Calculated properties

| Compound | Space group | System | Method | Volume [Å³ per atom] | experimental value |
|---|---|---|---|---|---|
| Co$_{2}$Cu$_{4}$AgAl | Pmm2, No. 25 | - | PBEsol | 12.0 | - |
| MgGeO3 | R32 | - | r2SCAN+rVV10 | 9.5 | MgGeO3 (C2/c): volume 10.88 Å³/atom (293 K, diffraction) |
| CrCo | Pnma, No. 62 | at 20 GPa | MEAM (force field) | 10.4 | - |
| In$_{3}$Ga$_{4}$SbAs$_{6}$ | R3m, No. 160 | - | PET-OMat-S (machine-learned potential) | 27.2 | - |
| TlVF8 | Amm2 | -1% uniaxial strain along [001] | HSE06 | 13.6 | - |
| CoCu$_{2}$Al$_{3}$ | P$\bar{3}$m1, No. 164 | - | PBEsol | 12.3 | - |
| TiFe$_{2}$In | P4/mmm, No. 123 | - | MACE-MPA-0 (machine-learned potential) | 14.4 | - |
| Hf4IrZn3 | Pmmm | - | PET-MAD-S 1.6 (machine-learned potential) | 17.5 | - |
| C9H3BCl4F2N2 | P-1 | at 3 GPa | r2SCAN+D3(BJ) | 11.6 | C9H3BCl4F2N2 (P-1) at ambient pressure: volume 13.74 Å³/atom (90 K, diffraction) |
| RuSn2 | I4/mcm | -0.8% uniaxial strain along [100] | r2SCAN | 19.6 | unstrained RuSn2 (I4/mcm): volume 19.37 Å³/atom (diffraction) |
| Pb$_{2}$Si$_{5}$C$_{4}$Ge$_{3}$ | R3m, No. 160 | at 1 GPa | PBEsol | 16.4 | - |
| trigonal As2 Br2 Mo1 W1 | P3m1 | ε_biax = -1% in the (0001) plane | rev-vdW-DF2 | 20.1 | - |
| K2AgAuS2 | P-6m2 | - | PBEsol | 24.3 | - |
| Nb$_{4}$Mo$_{3}$Ni$_{2}$ | P$\bar{3}$m1, No. 164 | -2.25% uniaxial strain along [1-100] | PBEsol | 15.3 | - |
| ZnS | Cmcm, No. 63 | - | rVV10 | 19.2 | ZnS (10-layer polytype, P63mc): volume 19.76 Å³/atom (diffraction) |
| Mn3B2 | P4/mbm | at 6 GPa | PET-OMat-S (machine-learned potential) | 8.6 | - |